First-principles data

- CsPo (space group Pbam, #55), +3% biaxial strain in the (001) plane, other dimensions held: DFT (PBEsol) calculated smallest direct gap 0.745 eV
- NiPbH6 (space group R-3m), -1.2% biaxial strain in the (10-10) plane: TPSSh calculated smallest direct gap 3.135 eV
- TiNAt (space group Pmmn, #59), on the lattice of HfNAt: B3PW91 calculated smallest direct gap 0.533 eV
- La2SnI2 (space group R-3m, #166): CAM-B3LYP calculated smallest direct gap 3.754 eV
- Pb4Sn2S3Se3 (space group Cm): GW (G0W0 from PBEsol) (remark: doubtful: the gap is so narrow that the bands may be crossed or inverted) calculated smallest direct gap 0.113 eV
- HgPbZn8Se6Te4 (space group C2, #5): hybrid DFT (HSE06) calculated smallest direct gap 1.677 eV
- SrPbMgH6 (space group P3m1, #156), on the lattice of BaSrMgH6: DFT (r2SCAN) calculated smallest direct gap 2.800 eV
- C4H9PO4Se (space group Pc, #7), at 2 GPa: evGW@r²SCAN calculated smallest direct gap 7.256 eV
- BaCO3 (space group R32): DFT (r2SCAN) calculated smallest direct gap 4.799 eV
- SiS2 (space group C2221): v2-sregTM calculated smallest direct gap 2.899 eV
- C12H16NiO2Se8 (space group P-1, #2), on the lattice of C12H16NiO2S8: HSE06+D3(BJ) calculated smallest direct gap 0.895 eV
- NaAs3O4Br2 (space group Amm2), on the lattice of NaSb3O4Br2: DFT (LDA) calculated smallest direct gap 1.216 eV
- C14H12N2S4 (space group P-1, #2): r²SCAN+D3(BJ) calculated smallest direct gap 0.880 eV
- AsCl3 (arsenic(III) chloride) (space group R-3, #148), at 3 GPa: GW (G0W0 from PBEsol) calculated smallest direct gap 5.279 eV
- H4Hg2N2BrCl (space group Pmm2, #25), +2.4% biaxial strain in the (001) plane, other dimensions held: hybrid DFT (HSE06) calculated smallest direct gap 3.528 eV, hole mass (harmonic mean over directions) 0.922 m_e, energy relative to the unstrained cell 3.973 meV/atom, mean in-plane stress, positive in tension 1.577 GPa
- GeI2 (space group P63mc), on the lattice of GeAt2: DSH calculated smallest direct gap 2.995 eV; vs expt.: unstrained GeI2 (P-3m1): band gap 2.59 eV (optical measurement)
- CS2 (space group Pbcn): evGW@r²SCAN calculated smallest direct gap 6.812 eV
- Cs2CaZn2S4 (space group C2/m), +1% uniaxial strain along [010]: hybrid DFT (HSE06) calculated smallest direct gap 3.597 eV, hole mass (harmonic mean over directions) 0.863 m_e, energy relative to the unstrained cell 0.493 meV/atom, uniaxial stress, positive in tension 0.580 GPa
- Sn4Te3SeH4I4 (space group R3m, #160): r²SCAN+rVV10 calculated smallest direct gap 0.414 eV
- wurtzite GaP (space group P63mc), +3.38% shear strain between [1-100] and [11-20]: hybrid DFT (HSE06) calculated smallest direct gap 2.035 eV, hole mass (harmonic mean over directions) 0.290 m_e, energy relative to the unstrained cell 4.199 meV/atom, shear stress 1.966 GPa; vs expt.: GaP (P63mc): band gap 2.19 eV (nanostructure, film, 10 K, photoluminescence excitation); unstrained GaP (F-43m): hole mass 0.6 m_e (weighted average)
- PdS2Br6 (space group P-1), at 8 GPa: hybrid DFT (HSE06) calculated smallest direct gap 1.673 eV
- tetradymite-type Bi2Se2Te: evGW0@r²SCAN calculated smallest direct gap 1.102 eV; vs expt.: Bi2Se2Te (alloy, R-3m): band gap 0.25 eV (ARPES at 10-80 K)
- Zn3S2Se (space group P-4m2, #115): TASK calculated smallest direct gap 3.292 eV
- FeBr3 (ferric bromide) (space group R-3, #148), at 0.5 GPa: hybrid DFT (HSE06) calculated smallest direct gap 2.447 eV, largest spin moment on one atom 4.088 μB; vs expt.: FeBr3 (R-3) at ambient pressure: ordered moment 4.9 μB (single crystal, for Fe, 4.8 K, single-crystal neutron diffraction)
- AgC4N3 (silver tricyanomethanide) (space group Ima2, #46), -0.8% biaxial strain in the (010) plane: LC-ωPBE calculated smallest direct gap 9.975 eV
- Cd2HfTiO6 (space group R3, #146), +3% uniaxial strain along [0001]: mBJ calculated smallest direct gap 4.507 eV
- HfSe2 (space group R-3m): TPSS calculated smallest direct gap 1.501 eV; vs expt.: HfSe2 (1T, P-3m1): smallest direct gap 2.02 eV (reflectivity)
- SOBr2 (space group P21/c), at 1 GPa: DD-PBE0 calculated smallest direct gap 3.958 eV
- ZnSnSe (space group R3m, #160), on the lattice of HgSnSe: hybrid DFT (HSE06) calculated smallest direct gap 0.757 eV
- W3MoO12 (space group I4mm, #107), -2.4% uniaxial strain along [100]: DFT (PBEsol) calculated smallest direct gap 0.316 eV
- AgCN (space group R3m): HSE06+D3 (remark: doubtful: it relaxed to a cell whose proportions differ from the given one's by over 8%) calculated smallest direct gap 5.220 eV, hole mass (harmonic mean over directions) 1.530 m_e, elastic constant C11 10.56 GPa, elastic constant C12 3.69 GPa, elastic constant C13 7.42 GPa, elastic constant C33 356.6 GPa
- K5HCl4 (space group R-3m, #166): LAK calculated smallest direct gap 4.393 eV